First-principles data

Formula & Symmetry & System & Method & Remark & Result & measured \\
\hline
Fe5Ni3 & Cmmm & - & r2SCAN & - & net magnetic moment 2.0 μB per atom & Fe0.625Ni0.375 (alloy): saturation moment per atom = 1.914 μB (2 K, mean moment, mainly fcc) \\
Ni3AuSn2 & P6/mmm & - & PET-OMat-S (machine-learned potential) & - & shear modulus (Hill average) 50.16 GPa; Young's modulus (Hill average) 132.5 GPa; elastic constant C11 187.8 GPa; elastic constant C12 112.6 GPa; elastic constant C13 73.29 GPa; elastic constant C33 216.0 GPa & - \\
CdAt2 & R-3m & - & r²SCAN+rVV10 & - & formation energy -0.8 eV per atom & - \\
AuSnSb & P-43m & - & r2SCAN & - & formation energy 0.0 eV per atom & - \\
rutile stannic oxide & P42/mnm & -1.5% equibiaxial strain in (100) & MACE-MPA-0 (machine-learned potential) & - & volume 12 Å³ per atom & unstrained SnO2 (P42/mnm): volume = 11.91 Å³/atom (diffraction) \\
TaCo4Ge6 & I-42m & - & HSE06 & doubtful: it includes the strain energy of another functional's geometry & formation energy 0.1 eV per atom & - \\
indium(II) selenide & I4/mmm & - & PBEsol & - & density of states within about 0.2 eV of the Fermi level 0.164 states/eV per atom; mean Fermi velocity 5.069 10⁵ m/s & - \\
YNi4SnAl2 & R-3m & in the YNi4GaAl2 lattice & r2SCAN & - & bulk modulus 147 GPa & - \\